Crystal; Symmetry; Case; observed; Theory; Result
Ba₄CdTe₅; I4/mmm; -; -; r²SCAN; calculated lowest direct bandgap 1.246 eV
Se₂Ta; R3̄m; +3% biaxial strain in the (0001) plane, other dimensions held; -; HSE06+D3(BJ); minimum optical phonon frequency ω_min at the Γ point (imaginary modes negative) 152.5 cm-1
AlMoTi; P6₃/mmc; -; -; rev-vdW-DF2; calculated energy gap 0.0 eV
AlPt₆Ti; P4/mmm; on the lattice of MgTiPt6; -; r²SCAN; "basal-plane resistivity due to electron-phonon scattering at 300 K 33.44 μΩ-cm; phonon resistivity ρ_ph parallel to c at T = 300 K 31.51 μΩ-cm; electron-phonon interaction constant lambda 0.294; average distance an electron travels between collisions at 300 K 6.113 nm"
Al₂InN₃; I4̄m2; at 20 GPa; -; r²SCAN; "lattice constant a 3.136 Å; c-axis length 13.35 Å; density 5.336 g/cc; nearest-neighbor distance averaged over all atoms 1.887 Å; shortest In nearest-neighbour distance 2.077 Å; maximum distance from In to its first-shell neighbors 2.077 Å"
Cd₃PbSe₃Te; Pmm2; -3% biaxial strain in the (010) plane; -; optPBE-vdW; "elastic strain energy 7.699 meV per atom; avg. in-plane stress (+ = tension) -1.076 GPa"
F₆IrSr; R3̄; -; -; SevenNet-l3i5 (machine-learned potential); minimum optical phonon frequency ω_min at the Γ point (imaginary modes negative) 46.55 cm-1
cubic diamond (C); -; +1.5% shear strain between [110] and [001]; unstrained C (diamond, Fd-3m): band gap = 5.5 eV (bulk); DD-r2SCANH; calculated energy gap 5.5 eV
ZrGeO4; Cmmm; -0.8% biaxial strain in the (010) plane; unstrained ZrGeO4 (I41/a): volume = 10.41 Å³/atom (diffraction); HSE06; V/N 11 A^3/atom
Al₃InN₄; P3m1; +3% uniaxial strain along [0001]; -; GGA-PBEsol; calculated energy gap 1.1 eV
CdLi₂Sb₂Zn; R3m; -; -; GGA-PBEsol; CBM effective mass 0.05 m_e
Ir₃O₈W; Immm; -; -; r2SCAN+D3(BJ)-ATM; "N(E) within ~0.4 eV of E_F 0.348 states/eV per atom; spin polarization near the Fermi level 23.88 %; largest single-site spin moment (m_max) 0.359 μB"